DFT results

Ba₂IrO₃ (Immm) by PBEsol + spin-orbit coupling -> electron–phonon coupling constant λ 0.10, percentage of the electron-phonon coupling constant λ from the three lowest branches 12 %, superconducting T_c 0.00 K, anisotropic T_c 0.00 K, renormalized Sommerfeld coefficient γ_0(1 + λ_ep) 4.8 mJ/(K² mol of formula units), sum of the spin-up and spin-down DOS at the Fermi energy 0.31 per eV per atom
ThNi₂H₂ (P6/mmm) by r²SCAN -> electron–phonon coupling constant λ 0.52, percentage of the electron-phonon coupling constant λ from the three lowest branches 45 %, superconducting T_c 1.3 K, anisotropic T_c 1.6 K, T_c^McMillan 1.8 K, Allen-Dynes superconducting critical temperature 1.9 K
Nb₂CS MAX phase by r²SCAN -> electron–phonon coupling constant λ 0.93, percentage of the electron-phonon coupling constant λ from the three lowest branches 30 %, superconducting T_c 11 K, anisotropic T_c 12 K, T_c^McMillan 12 K, Allen-Dynes superconducting critical temperature 13 K [experiment: superconducting temperature 5 K (C content 0.8-1)]
Nb5Al2C3 (R-3m) by r²SCAN -> electron–phonon coupling constant λ 0.35, percentage of the electron-phonon coupling constant λ from the three lowest branches 20 %, superconducting T_c 0.18 K, anisotropic T_c 0.77 K, T_c^McMillan 0.21 K, Allen-Dynes superconducting critical temperature 0.22 K
ZrNi₂Al₅ (I4/mmm) by r²SCAN -> electron–phonon coupling constant λ 0.21, percentage of the electron-phonon coupling constant λ from the three lowest branches 29 %, superconducting T_c 0.00 K, anisotropic T_c 0.00 K, renormalized Sommerfeld coefficient γ_0(1 + λ_ep) 6.6 mJ/(K² mol of formula units), sum of the spin-up and spin-down DOS at the Fermi energy 0.29 per eV per atom
BaPtGe₃ (I4mm) by PBEsol + spin-orbit coupling -> electron–phonon coupling constant λ 0.35, percentage of the electron-phonon coupling constant λ from the three lowest branches 23 %, superconducting T_c 0.00 K, anisotropic T_c 0.00 K, renormalized Sommerfeld coefficient γ_0(1 + λ_ep) 4.7 mJ/(K² mol of formula units), sum of the spin-up and spin-down DOS at the Fermi energy 0.30 per eV per atom
Sr₂Cu₂Zn (Immm) by r²SCAN -> electron–phonon coupling constant λ 0.40, percentage of the electron-phonon coupling constant λ from the three lowest branches 51 %, superconducting T_c 0.16 K, anisotropic T_c 0.21 K, T_c^McMillan 0.19 K, Allen-Dynes superconducting critical temperature 0.19 K
BaIrGe₃ (I4mm) by PBEsol + spin-orbit coupling -> electron–phonon coupling constant λ 0.36, percentage of the electron-phonon coupling constant λ from the three lowest branches 28 %, superconducting T_c 0.00 K, anisotropic T_c 0.00 K, renormalized Sommerfeld coefficient γ_0(1 + λ_ep) 5.5 mJ/(K² mol of formula units), sum of the spin-up and spin-down DOS at the Fermi energy 0.34 per eV per atom
MnP-type zirconium monotelluride by PBEsol + spin-orbit coupling -> electron–phonon coupling constant λ 0.29, percentage of the electron-phonon coupling constant λ from the three lowest branches 28 %, superconducting T_c 0.00 K, anisotropic T_c 0.00 K, renormalized Sommerfeld coefficient γ_0(1 + λ_ep) 2.7 mJ/(K² mol of formula units), sum of the spin-up and spin-down DOS at the Fermi energy 0.44 per eV per atom
TaW (Cmmm) by PBEsol + spin-orbit coupling -> electron–phonon coupling constant λ 0.38, percentage of the electron-phonon coupling constant λ from the three lowest branches 62 %, superconducting T_c 0.19 K, anisotropic T_c 0.24 K, T_c^McMillan 0.22 K, Allen-Dynes superconducting critical temperature 0.22 K
SrAuAl (P2₁3) by r²SCAN -> electron–phonon coupling constant λ 0.18, percentage of the electron-phonon coupling constant λ from the three lowest branches 21 %, superconducting T_c 0.00 K, anisotropic T_c 0.00 K, renormalized Sommerfeld coefficient γ_0(1 + λ_ep) 1.8 mJ/(K² mol of formula units), sum of the spin-up and spin-down DOS at the Fermi energy 0.22 per eV per atom
Zr3GeN (Cmcm) by r²SCAN -> electron–phonon coupling constant λ 0.37, percentage of the electron-phonon coupling constant λ from the three lowest branches 13 %, superconducting T_c 0.21 K, anisotropic T_c 0.24 K, T_c^McMillan 0.23 K, Allen-Dynes superconducting critical temperature 0.24 K
InTe (Fm-3m) by PBEsol + spin-orbit coupling -> electron–phonon coupling constant λ 0.64, percentage of the electron-phonon coupling constant λ from the three lowest branches 60 %, superconducting T_c 1.8 K, anisotropic T_c 1.9 K, T_c^McMillan 2.0 K, Allen-Dynes superconducting critical temperature 2.1 K [experiment: electron–phonon coupling constant 0.63 (cubic rocksalt, by McMillan's formula, specific heat with McMillan formula), superconducting temperature 3.51 K (by magnetisation, on a polycrystal)]
α′-Ag3In (Pm-3m) by r²SCAN -> electron–phonon coupling constant λ 0.36, percentage of the electron-phonon coupling constant λ from the three lowest branches 45 %, superconducting T_c 0.00 K, anisotropic T_c 0.00 K, renormalized Sommerfeld coefficient γ_0(1 + λ_ep) 3.7 mJ/(K² mol of formula units), sum of the spin-up and spin-down DOS at the Fermi energy 0.29 per eV per atom
MnCo₄Ga₃ (Pmmm) by PBEsol -> λ_ep (minority spin) 0.075, transport e-ph coupling strength of minority-spin electrons 0.08
SrLaPt₂As₂ (P3̄m1) by r²SCAN -> electron–phonon coupling constant λ 0.30, percentage of the electron-phonon coupling constant λ from the three lowest branches 34 %, superconducting T_c 0.00 K, anisotropic T_c 0.00 K, renormalized Sommerfeld coefficient γ_0(1 + λ_ep) 3.8 mJ/(K² mol of formula units), sum of the spin-up and spin-down DOS at the Fermi energy 0.20 per eV per atom
Nb₁₅Ru (Pm3̄m) by r²SCAN -> electron–phonon coupling constant λ 1.03, percentage of the electron-phonon coupling constant λ from the three lowest branches 17 %, superconducting T_c 11 K, anisotropic T_c 10 K, T_c^McMillan 11 K, Allen-Dynes superconducting critical temperature 11 K
Ca₄In₂N (I4₁/amd) by r²SCAN -> electron–phonon coupling constant λ 0.23, percentage of the electron-phonon coupling constant λ from the three lowest branches 16 %, superconducting T_c 0.00 K, anisotropic T_c 0.00 K, renormalized Sommerfeld coefficient γ_0(1 + λ_ep) 6.3 mJ/(K² mol of formula units), sum of the spin-up and spin-down DOS at the Fermi energy 0.31 per eV per atom
SrZr₄Se₈ (R3̄m) by r²SCAN -> electron–phonon coupling constant λ 0.48, percentage of the electron-phonon coupling constant λ from the three lowest branches 24 %, superconducting T_c 0.67 K, anisotropic T_c 0.93 K, T_c^McMillan 0.79 K, Allen-Dynes superconducting critical temperature 0.80 K
TbMgCo₄ (F4̄3m) by PBEsol -> λ_ep (minority spin) 1.17, transport e-ph coupling strength of minority-spin electrons 1.21
Fe₉Co₇ (Pm3̄m) by PBEsol -> λ_ep (minority spin) 0.38, transport e-ph coupling strength of minority-spin electrons 0.41
Fe₅Rh₃ (Im3̄m) by PBEsol -> λ_ep (minority spin) 0.43, transport e-ph coupling strength of minority-spin electrons 0.45
ScAg₂ (I4/mmm) by r²SCAN -> electron–phonon coupling constant λ 0.15, percentage of the electron-phonon coupling constant λ from the three lowest branches 39 %, superconducting T_c 0.00 K, anisotropic T_c 0.00 K, renormalized Sommerfeld coefficient γ_0(1 + λ_ep) 2.9 mJ/(K² mol of formula units), sum of the spin-up and spin-down DOS at the Fermi energy 0.36 per eV per atom
La₄Pd₃Ag (Pmm2) by r²SCAN -> electron–phonon coupling constant λ 0.55, percentage of the electron-phonon coupling constant λ from the three lowest branches 32 %, superconducting T_c 0.86 K, anisotropic T_c 0.92 K, T_c^McMillan 0.98 K, Allen-Dynes superconducting critical temperature 1.0 K